Compound, Symmetry, Case, Functional, Remark, Result, measured
Cd2 S1 Se1, Pmn21, +3.6% shear strain between [100] and [010], DFT-r2SCAN, -, calculated lowest direct band-gap energy E_dir 1.370 eV, -
Ca2 Cl1 N1, P-3m1, -, DFT-PBEsol, -, mean atomic volume 18.7 A^3/atom, -
Ag1 Al3, P4/mmm, -, DFT-PBEsol, -, calculated electronic band gap 0.00 eV, -
Al1 In1 P1 Sb1, Pmm2, -, PET-MAD-S 1.6 (machine-learned potential), -, "arithmetic mean of the Voigt and Reuss shear moduli 27.91 GPa; Young's modulus (Voigt–Reuss–Hill average) 72.11 GPa; νH 0.292; hardness (Vickers, empirical estimate) 4.214 GPa; polycrystalline longitudinal sound velocity 4.598 km s⁻¹; polycrystalline transverse sound velocity 2.493 km s⁻¹", -
O8 Pb1 Sn3, Cmmm, -, DFT-HSE06, -, calculated lowest direct band-gap energy E_dir 1.838 eV, -
Al1 O4 Sc1 Zn1, R3m, +2% biaxial strain in the (0001) plane, DFT-PBE, -, mean atomic volume 11.4 A^3/atom, -
N6 Nb1 Ta2 V3, P-6, -, DFT-PBEsol, -, mean atomic volume 10.3 A^3/atom, -
Pt1 Rh1 Ru2, P3m1, -, DFT-r2SCAN, -, "near-Fermi-level density of states (DOS, window half-width ≈ 0.2 eV) 1.170 states/eV per atom", -
Co3 Cu3 Pt2, P4mm, -, DFT-r2SCAN, -, "near-Fermi-level density of states (DOS, window half-width ≈ 0.2 eV) 0.633 states/eV per atom; spin polarisation in the vicinity of the Fermi level -61.03 %; max. atomic spin moment ms 2.054 μB", -
MgPtO2, R-3m, -, DFT-PBE, -, "near-Fermi-level density of states (DOS, window half-width ≈ 0.2 eV) 0.827 states/eV per atom; average Fermi velocity 2.432 10⁵ m/s", -
Ag3 Cr1 O8 Ti3, R-3m, -, PBE+U, -, cell length a 5.946 Å; c 21.59 Å, -
tetragonal SiS2, I-42d, -4.5% uniaxial strain along [100], DFT-r2SCAN, without LO-TO splitting, maximum zone-center phonon frequency (no LO-TO splitting) 548 cm⁻¹, "unstrained SiS2 (bulk chain structure of edge-sharing tetrahedra, Ibam): highest zone-centre phonon = 630 cm⁻¹ (Raman)"
Nb1 Sn2, Fddd, "+2.4% uniaxial strain along [001], other dimensions held", DFT-r2SCAN, -, "near-Fermi-level density of states (DOS, window half-width ≈ 0.4 eV) 0.493 states/eV per atom", -
GeSb2Se2Te2, -, "sheet, -1% uniaxial strain in its plane, at right angles to a shortest lattice vector", DFT (LDA), -, calculated electronic band gap 0.48 eV, -
Ga3 V1, Pm-3n, at 20 GPa, rSCAN, not the ground state, "near-Fermi-level density of states (DOS, window half-width ≈ 0.2 eV) 0.680 states/eV per atom; spin polarisation in the vicinity of the Fermi level 30.60 %; max. atomic spin moment ms 2.113 μB", -
HfC, P63mc, -, DFT-PBE, -, mean atomic volume 15.0 A^3/atom, -